Calculated properties

Task: estimate the rVV10 result for Sn2S3 in C2/m.
Answer: highest phonon frequency at q = 0 for the cell used in the calculation 302.9 cm⁻¹

Q: What does optB86b-vdW give for Ta2W4Mo in R-3m (remark: doubtful: it includes the strain energy of another functional's geometry)?
A: The formation enthalpy is -0.12 eV atom⁻¹.

Q: What does PBEsol give for Sr2ZnO2Cl2 in C2/m?
A: The conduction-band effective mass is 0.41 mₑ.

Task: estimate the HSEsol result for CdBe5S5Se in P3m1.
Answer: average volume per atom 16.0 Å³ per atom

Measurements on Cl (Cmce) find a highest zone-centre phonon of 539 cm⁻¹ (Raman spectroscopy).
Task: estimate the LDA result for Cl in P21/c (remark: without LO-TO splitting).
Answer: highest phonon wavenumber at q = 0 (without LO–TO splitting) 434 cm⁻¹

Task: estimate the r2SCAN+D3(BJ)-ATM+SOC result for Ta4GaGeC2 in P-6m2.
Answer: electronic density of states near the Fermi level (within about 0.2 eV) 0.348 states/eV per atom

In the lab, unstrained ZnO (wurtzite, P63mc) shows a band gap of 3.37 eV.
Q: What does HSE06 give for ZnO (+3.6% shear strain between [1-100] and [11-20])?
A: The calculated direct gap E_g,dir is 2.450 eV.

Task: estimate the rVV10 result for YTiO in P4/nmm (on the lattice of ScTiO).
Answer: electronic density of states near the Fermi level (within about 0.2 eV) 0.882 states/eV per atom

Task: estimate the MACE-MPA-0 (machine-learned potential) result for SrIr3B2 in P6/mmm.
Answer: lowest zone-centre optic mode frequency (negative when imaginary) 84.66 cm⁻¹

Task: estimate the PBEsol result for Mg3STe2 in P-3m1.
Answer: directionally averaged hole effective mass (harmonic mean) 0.321 mₑ, G_H 35.82 GPa, Hill-averaged Young's modulus 88.78 GPa, elastic stiffness constant C11 102.8 GPa and elastic stiffness constant C12 34.63 GPa

Task: estimate the HSE06 result for BeGaB in F-43m.
Answer: formation enthalpy 0.15 eV atom⁻¹

Q: What does r²SCAN give for RbAuSeTe2 in C2/c?
A: The calculated E_g is 0.79 eV.

Q: What does HSE06 give for MgZn3S2Se2 in Amm2?
A: The average volume per atom is 22.2 Å³ per atom.

Task: estimate the LDA result for ReSeTe in P3m1 (on the lattice of CrSeTe).
Answer: electronic density of states near the Fermi level (within about 0.2 eV) 0.956 states/eV per atom, average band velocity magnitude at E_F 2.272 10⁵ m/s, spin polarization near E_F 60.62 % and maximum local spin moment 0.819 μB

Experimentally, YCuP2 (Cmme) has a volume of 17.13 Å³/atom (diffraction).
Task: estimate the r²SCAN result for YCuP2 in I-4m2.
Answer: average volume per atom 17.6 Å³ per atom

Task: estimate the vdW-DF3-opt2 result for HfTiAu in P4/nmm.
Answer: electronic density of states near the Fermi level (within about 0.2 eV) 0.437 states/eV per atom